r2SCANh gives Cs₃Nb₂AsSe₁₁ (Cc) a formation energy of -0.93 eV per atom.
HSE06, corrected for spin-orbit coupling predicts that Pb₃BiV₃O₁₂ (Cc) has a calculated band gap of 3.53 eV.
HSE06 predicts that rock-salt NdN (using the r²SCAN-relaxed structure) (remark: 4f levels left out) has a calculated minimum vertical gap between the valence and conduction bands of 0.71 eV.
LAK predicts that orthorhombic PdSe₂ has a mean atomic volume of 25.2 Å3/atom. Measurements on it find a volume of 21.20 Å³/atom (diffraction).
HSEsol gives hcp Tc a cell length a of 2.704 Å and a lattice parameter c of 4.322 Å. In the lab, Tc (P63/mmc) shows a = 2.74, c = 4.39 Å (hexagonal).
PBE0 predicts that FeGa₃ (P4₂/mnm) has a calculated minimum vertical gap between the valence and conduction bands of 2.20 eV.
r2SCAN+D4 predicts that olivine LiFePO₄ has a calculated band gap of 1.35 eV.
revPBE+D3 gives zinc-blende GaP a mean atomic volume of 19.9 Å3/atom. Experiment gives it a volume of 20.24 Å³/atom (diffraction).
PBE+D3 predicts that Ni2TaAl (Fm-3m) has a mean atomic volume of 13.0 Å3/atom.
DD-RSH-CAM with spin-orbit coupling predicts that ZnTe (F-43m) (on the r2SCAN+rVV10 structure) has a calculated minimum vertical gap between the valence and conduction bands of 2.50 eV. Measurements on it find a band gap of 2.26 eV (298 K).
optB86b-vdW gives FeAl (Pm-3m) a net spin moment of 0.34 μ_B/atom.
r2SCAN+rVV10 with independent particles and HSE06's gap, where absorption reaches 1 per μm gives clausthalite (PbSe) (structure from r2SCAN with the rVV10 vdW correction) a calculated optical gap E_opt of 0.94 eV. In the lab, it shows a band gap of 0.26 eV (halite, 298 K).
OFR2 gives trigonal Mg₃Bi₂ a bulk modulus B of 41 GPa. Measurements on Mg3Bi2 (P-3m1) find a bulk modulus of 37 GPa (trigonal CaAl2Si2-type, 300 K, equation of state fit to powder XRD).
SCAN gives WTe₂ (Pmn2₁) (remark: the same as without the splitting, since it is a metal in SCAN) a highest zone-centre mode frequency (LO/TO splitting included) of 242 cm-1.
HSE06+D3 gives TiOBr (Pmmn) a mean atomic volume of 18.1 Å3/atom. In the lab, it shows a volume of 18.77 Å³/atom (diffraction).
PBEsol predicts that Pd₂Ga (Pnma) has a lattice constant b of 4.045 Å and a lattice parameter c of 7.778 Å. Experiment gives it a = 5.493, b = 4.064, c = 7.814 Å (diffraction, on the paper's own axes).
CAM-B3LYP gives Ba₃ThSe₇ (Imm2) (structure from r2SCAN with the rVV10 vdW correction) a calculated minimum vertical gap between the valence and conduction bands of 4.55 eV.
rev-vdW-DF2 gives monoclinic NaSbS2 (C2/c) a calculated band gap of 0.67 eV. As measured, it has an optical gap of 1.73 eV (at room temperature, by diffuse reflectance, on a powder).
optB86b-vdW predicts that orthorhombic OsB₂ has an elastic constant C33 of 760 GPa, an elastic constant C44 of 193 GPa and an elastic constant C66 of 191 GPa.
MS2 gives AgBiP₂Se₆ (R-3) a mean atomic volume of 27.2 Å3/atom. Measurements on it find a volume of 25.30 Å³/atom (293 K, diffraction).
PBE0 gives rock-salt SnTe (Fm-3m) a bulk modulus B of 44 GPa. In the lab, it shows a bulk modulus of 42 GPa (NaCl type, mean cation polyhedral modulus, equals crystal's by symmetry).
r2SCAN+D3 gives rock-salt AgF (Fm-3m) a cell length a of 4.893 Å. In the lab, AgF (Fm-3m) shows a = 4.92 Å (rocksalt, 298 K).
HSEsol predicts that BaSn₅ (P6/mmm) has a cell length a of 5.282 Å and a lattice parameter c of 7.127 Å. When BaSn5 (P6/mmm) is measured, a = 5.37, c = 7.097 Å (hexagonal, single crystal, 300 K, single-crystal X-ray diffraction).
r2SCAN with spin-orbit coupling, by independent particles and with the shift to HSE06's gap gives frankdicksonite (BaF₂) (using the r²SCAN-relaxed structure) an electronic dielectric constant of 2.26. Experiment gives it an electronic permittivity of 2.16.
r2SCAN+rVV10 gives Sr5Nb4O15 (P-3c1) a low-frequency dielectric constant of 52.8. Experimentally, it has a static permittivity of 45.2 (powder, microwave dielectric resonator).
PBE0 gives V₂CAs MAX phase a μ_spin(V) of 0.00 Bohr magnetons.
rVV10 predicts that monoclinic Bi₂O₃ has a compressional wave velocity vp of 3.44 km/s, a shear wave velocity of 1.85 km/s and a Debye characteristic temperature of 236 K. In the lab, it shows a Debye temperature of 316 K (α).
r2SCAN+D4 gives powellite (CaMoO₄) (remark: the highest polar mode's) a TO phonon frequency at Γ of 800 cm-1.
optB88-vdW gives orthorhombic CaZrO₃ (Pnma) a formation energy of -3.63 eV per atom. When it is measured, the formation enthalpy is -1776 kJ/mol (powder, 298.15 K, hydrofluoric acid solution calorimetry).
revPBE predicts that o-LuFeO₃ has a mean atomic volume of 11.4 Å3/atom. In the lab, it shows a volume of 10.94 Å³/atom (diffraction).
BLYP predicts that Na2Ti2Sb2O (I4/mmm) has a cell length a of 4.212 Å and a lattice parameter c of 16.999 Å. Measurements on it find a = 4.144, c = 16.561 Å (anti-K2NiF4 type).
B3LYP predicts that PdPb₂ (I4/mcm) has a cell length a of 7.025 Å and a lattice parameter c of 6.144 Å. Experiment gives it a = 6.849, c = 5.833 Å (CuAl2 type, X-ray diffraction).